With r2SCAN, we obtain for Ba substituting for Sr in orthorhombic SrSnO3 in Pnma (1 in 8) a ΔE_sub of 0.34 eV. Calculations on a neutral H interstitial in LaCu5 in F-43m (24-atom cell) with SCAN+rVV10 yield a N(E) within ~0.4 eV of E_F of 0.414 states/eV per atom. Calculations on Bi substituting for W (site 1 of 3) in VW3N4 in Pmm2 (1 in 12) with r²SCAN+SOC (remark: doubtful: it includes the strain energy of another functional's geometry) yield a ΔE_sub of 5.34 eV. With HSE06, we obtain for SrCuGe3 in Fmm2 a calculated energy band gap of 0.00 eV. With LDA, we obtain for Br substituting for Te in Cs2NaLiTe2 in P-4m2 (1 in 8) (remark: doubtful: it includes the strain energy of another functional's geometry) a ΔE_sub of 0.11 eV. Calculations on the (110) surface plane of Ga4Ag5 in I4/mmm (7.0 Å film) with r2SCAN yield a mean nearest-neighbor separation of 2.821 angstrom, a vertical distance between the film's topmost and bottommost nuclei of 4.855 angstrom and a min. internuclear distance of 2.809 angstrom. Calculations on the (100) surface plane of TaFePb2O6 in I4/m (11.2 Å film) with r²SCAN+rVV10 (remark: not the ground state; doubtful: it includes the strain energy of another functional's geometry) yield a γ_surf of 1.30 J m-2. With HSE06, we obtain for the (100) surface plane of RhCr in Cmmm (8.6 Å film) a N(E) within ~0.2 eV of E_F of 0.804 states/eV per atom. With HSE06, we obtain for the (11-20) surface plane of Al3In2P4Sb in R3m (6.1 Å film) an electron affinity (EA) of 4.65 eV. Calculations on a thin film exposing the (11-20) face of PtY2Te (about 10 Å thick (on the ordered crystal's own axes), with Sn for the outermost Pt) with PBEsol yield a N(E) within ~0.2 eV of E_F of 0.778 states/eV per atom. With PBEsol, we obtain for Cd3Zn2SeTe4 in R3m a Debye temperature derived from elastic moduli of 186.2 K. Calculations on the (100) surface plane of In2ZnLaMg in I-4m2 (4.5 Å film) with HSE06 yield an E_vac − E_F of 3.58 eV. With HISS, we obtain for a neutral H(i) center in AlTa2C in R3m (28-atom cell) a N(E) within ~0.4 eV of E_F of 0.252 states/eV per atom. Calculations on BiSbO4 in I4_1/a with r2SCAN yield a mean atomic volume of 13.6 Å^3/atom. In experiments on BiSbO4 (C2/c), the volume is 12.86 Å³/atom (293 K, diffraction). Calculations on the (100) surface plane of stannite SnFeCu2S4 (5.4 Å film) with PBEsol (remark: not the ground state) yield an E_vac − E_F of 5.20 eV. Calculations on Fe substituting for Zn in zinc-blende ZnSe in F-43m (1 in 27) with LDA yield a calculated maximum bandgap in the neighbourhood of the Fermi energy of 0.812 eV and a calculated energy of the lowest unoccupied state relative to the highest occupied state of 0.000 eV. Experiment gives undoped ZnSe (zincblende, F-43m) a band gap of 2.82 eV (direct).